Simulation summary

Q: What does DFT-PBEsol give for cubic zinc monoselenide (+2% uniaxial strain along [111], other dimensions held) (remark: without LO-TO splitting)?
A: The highest zone-center phonon frequency is 204 cm⁻¹.
Experiment gives unstrained ZnSe (zincblende, F-43m) a highest zone-centre phonon of 207 cm⁻¹ (Raman scattering).

Task: estimate the DFT-r2SCAN result for CuZn2O3 (P3m1).
Answer: density 5.747 g/cm³, mean distance to the nearest neighbour 1.952 Å, lattice constant a 3.208 Å, lattice constant c 7.854 Å and mean distance from the Cu site to its 4 nearest neighbours 1.961 Å

Task: estimate the optB88-vdW result for MgAg2SiS4 (P1) (remark: doubtful: it includes the strain energy of another functional's geometry).
Answer: formation energy -0.75 eV per atom

Q: What does MACE-MPA-0 (machine-learned potential) give for SrPbHf2O6 (P4/mmm)?
A: The volume is 14.3 Å³ per atom.

Task: estimate the DFT-PBE result for K2PdC2 (P-3m1) (+1.2% uniaxial strain along [0001]).
Answer: lowest optical phonon at the zone centre (negative if imaginary) 53.78 cm⁻¹

Q: What does DFT (LDA) give for defect chalcopyrite CdAl2Te4 (+1.5% biaxial strain in the (001) plane)?
A: The mean electron effective mass is 0.20 electron masses.

Task: estimate the SCAN result for ordered In0.625Ga0.375Se (C2).
Answer: mean electron effective mass 0.32 electron masses

Task: estimate the DFT-PBEsol result for ordered Mo3Ga0.5Al0.5 (Pm-3).
Answer: formation energy -0.22 eV per atom

Q: What does DFT-r2SCAN give for BaGa2H2 (P-3m1) (+1.5% uniaxial strain along [0001])?
A: The density of states within about 0.2 eV of the Fermi level is 0.047 states/eV per atom, the energy relative to the unstrained cell is 0.600 meV/atom and the uniaxial stress, positive in tension is 0.868 GPa.

Task: estimate the PET-OMAD-S (machine-learned potential) result for Mg2CdBiCl3 (P4/mmm).
Answer: volume 25.2 Å³ per atom

Q: What does PET-OMat-S (machine-learned potential) give for Hf2ZrNbO8 (P-4m2) (+2.4% biaxial strain in the (001) plane, other dimensions held)?
A: The energy relative to the unstrained cell is 21.72 meV/atom and the mean in-plane stress, positive in tension is 12.31 GPa.

Q: What does DFT-PBEsol give for Zn2C (Fm-3m) (remark: without LO-TO splitting)?
A: The highest zone-center phonon frequency is 272 cm⁻¹.

Q: What does B3LYP give for Mg2CdHg2Se5 (I-4m2)?
A: The calculated smallest direct gap is 1.709 eV.

Q: What does r2SCAN+SOC give for Zr2Al3C4 (P63/mmc) (remark: doubtful: it includes the strain energy of another functional's geometry)?
A: The formation energy is -0.66 eV per atom.

Q: What does DFT-PBEsol give for ordered ZnS0.5Se0.5 (R3m) (+0.8% uniaxial strain along [0001])?
A: The volume is 20.9 Å³ per atom.

Q: What does DFT-PBEsol give for ordered ZrS0.75Se1.25 (P3m1) (on the lattice of Pt4S3Se5)?
A: The density of states within about 0.4 eV of the Fermi level is 0.172 states/eV per atom.